DFT results

| Crystal | Space group | System | Functional | Mean atomic volume [A^3/atom] | experiment |
|---|---|---|---|---|---|
| InIr(BO3)2 | R-3 | - | r²SCAN | 10 | - |
| Cs2Ni3In5 | R-3m | - | r2SCAN+rVV10 | 34 | - |
| Cs2Ir2P2Cl | I4/mmm | - | r2SCAN+rVV10 | 25 | - |
| Ge₅O(AsO₄)₆ | R3̄ | - | r²SCAN | 14 | - |
| rock-salt CaS | Fm-3m | - | r2SCAN+rVV10 | 23 | volume = 23.03 Å³/atom (diffraction) |
| lutetium copper selenide (LuCuSe₂) | P2/m | - | r²SCAN | 22 | - |
| Hf3WC4 | P63/mmc | - | r²SCAN | 12 | - |
| Sc₂O₂(SeO₃) | P2₁/c | - | r²SCAN | 13 | - |
| Pb₂MoTe₂F₂₆ | P1̄ | - | r2SCAN+rVV10 | 16 | - |
| lanthanum selenide (La₇Se₁₀) | Cc | - | r²SCAN | 28 | - |
| Zr₂GeAsS₄ | P3̄m1 | no spin | HSE | 26 | - |
| K₃Ba₅Pt₄Zn₃C₁₂P | P3m1 | - | r2SCAN+rVV10 | 21 | - |
| actinium bismuth gallium oxide (Ac₃Bi₂Ga₃O₁₂) | Ia3̄d | - | r²SCAN | 15 | - |
| Ra-Ba-La-Pd compound Ra₂BaLaPd₄ | P2₁/m | - | r²SCAN | 31 | - |
| Zr₅B₈Sb₂ | P6̄m2 | - | r²SCAN | 14 | - |
| cesium scandium oxide (CsScO₂) | R3̄m | - | r2SCAN+rVV10 | 16 | - |